Computed values

monoclinic NPb₂SbZn in P2₁/m, no. 11
functional: SevenNet-0 (machine-learned potential)
remark: without LO-TO splitting
top optical phonon: 561 cm-1

rhombohedral ordered Sc₀.₅In₀.₅N in R3̄m, no. 166, at the lattice parameters of YScN₂
functional: GGA-PBEsol
remark: without LO-TO splitting
top optical phonon: 528 cm-1

tetragonal CO₂ in P4₂/mnm, no. 136, under 1.5 GPa
functional: DFT-LDA
remark: without LO-TO splitting
top optical phonon: 2369 cm-1
experiment: CO2 (alpha-CO2 (cubic), Pa-3): highest zone-centre phonon 2344 cm⁻¹ (film, 65 K, infrared transmission spectroscopy)

tetragonal CoGaNi₂ in P4/mmm, no. 123
functional: r²SCAN
remark: without LO-TO splitting
top optical phonon: 281 cm-1

monoclinic NiPt₂Ti₃ in P2₁/m, no. 11
functional: SevenNet-0 (machine-learned potential)
remark: without LO-TO splitting
top optical phonon: 240 cm-1

rhombohedral AgAl₄Cu₂ in R3̄m, no. 166
functional: PET-OMat-S (machine-learned potential)
remark: without LO-TO splitting
top optical phonon: 300 cm-1

tetragonal MnScSi in P4/nmm, no. 129
functional: GGA-PBEsol
remark: without LO-TO splitting
top optical phonon: 382 cm-1

tetragonal Ca₂O₆ScTa in P4/mmm, no. 123
functional: MACE-MPA-0 (machine-learned potential)
remark: without LO-TO splitting
top optical phonon: 820 cm-1